Calculated properties

33R-SiC in No. 160
functional: hybrid DFT (HSE06)
theoretical smallest direct gap: 4.132 eV
experiment: SiC (3C, F-43m): smallest direct gap 6.0 eV (298 K)

cubic BaF2 in Fm-3m, -2% biaxial strain in the (110) plane
functional: DFT-LDA
theoretical smallest direct gap: 6.417 eV
experiment: unstrained BaF2 (fluorite, Fm-3m): smallest direct gap 11.0 eV (single crystal, Γ15-Γ1 interband transition, above exciton peak, reflection spectra)

Ta3N5 in Cmcm, -2% biaxial strain in the (001) plane
functional: HSE06@PBE
theoretical smallest direct gap: 2.673 eV

NaAgClI in No. 160, pressurized to 2 GPa
functional: DFT (PBEsol)
theoretical smallest direct gap: 1.863 eV

Ba₂OS in No. 156
functional: hybrid DFT (HSE06)
theoretical smallest direct gap: 3.756 eV

Ga₂AlAs₃ in No. 44, +1.6% isotropic strain within the (001) plane
functional: GW (G₀W₀@PBE)
theoretical smallest direct gap: 1.450 eV

ordered W₀.₅Mo₀.₅Se₂, two-dimensional structure
functional: HSE03
theoretical smallest direct gap: 1.796 eV

Zn₄InGaO₇ in No. 194, +1.2% isotropic strain within the (0001) plane
functional: DFT (PBE)
theoretical smallest direct gap: 0.933 eV

ordered W₀.₅Mo₀.₅Te₂ in No. 187, +3% isotropic strain within the (0001) plane
functional: GLLB-SC
theoretical smallest direct gap: 0.881 eV

GeSi2N4 in Pm, +0.5% biaxial strain in the (100) plane
functional: vdW-DF2
theoretical smallest direct gap: 3.786 eV

ZrCl₄ in No. 13, -0.75% isotropic strain within the (010) plane
functional: revTPSS
theoretical smallest direct gap: 3.740 eV

β-GaSe in P63/mmc
functional: hybrid DFT (HSE06)
theoretical smallest direct gap: 1.714 eV
experiment: smallest direct gap 1.97 eV (powder, diffuse reflectance)

Rh2O3(II)-type In₂O₃
functional: HSE06@PBE
theoretical smallest direct gap: 2.173 eV
experiment: In2O3 (bixbyite, Ia-3): band gap 2.9 eV (direct)

Ga4TeSe3 in P3m1, +2.25% uniaxial strain along [11-20]
functional: HSE06@PBE
remark: doubtful: the step to a band edge, which was taken from another method's bands, may not hold here
theoretical smallest direct gap: 0.469 eV

cubic LaAlO₃, +3% isotropic strain within the (111) plane
functional: GW (G₀W₀@PBE)
theoretical smallest direct gap: 4.616 eV
experiment: unstrained LaAlO3 (perovskite, R-3c): band gap 5.6 eV

ZrSe₂, two-dimensional structure, uniaxial strain εyy = +3%, y in-plane and ⊥ shortest lattice vector
functional: HSE06@PBE
theoretical smallest direct gap: 1.926 eV

BaPbN₂C₂S₂Cl₂ in No. 6, uniaxial strain ∥ [010]: -2.4%
functional: HSE06@PBE
theoretical smallest direct gap: 3.974 eV

Ta₃VO₁₀ in No. 6, +1.6% isotropic strain within the (001) plane
functional: DFT (PBE)
theoretical smallest direct gap: 1.459 eV

ordered RuGe₀.₅Si₀.₅ in No. 4
functional: DFT (PBE)
theoretical smallest direct gap: 0.268 eV
experiment: RuGe0.5Si0.5 (alloy, P213): band gap 0.2 eV (electrical transport)

MgZnO2 in Pmm2
functional: GW (G₀W₀@PBEsol)
theoretical smallest direct gap: 3.171 eV
experiment: MgZnO2 (alloy, P63mc): band gap 4.5 eV (film)

c-BP, +2.4% isotropic strain within the (001) plane
functional: GW (G₀W₀@PBE)
theoretical smallest direct gap: 3.886 eV
experiment: BP (F-43m): smallest direct gap 4.25 eV (film, photo- and electroreflectance)

BaCaTi₂O₆ in No. 123, under uniaxial strain of +2% in the [001] direction, other dimensions fixed
functional: DFT (PBEsol)
theoretical smallest direct gap: 1.825 eV

Y₂TaNbO₈ in No. 21, pressurized to 3 GPa
functional: HSE06@PBE
theoretical smallest direct gap: 4.065 eV

Ta2O5 in I4/mmm
functional: DFT (PBE)
theoretical smallest direct gap: 1.682 eV
experiment: Ta2O5 (Amm2): band gap 4.0 eV (powder, diffuse reflectance)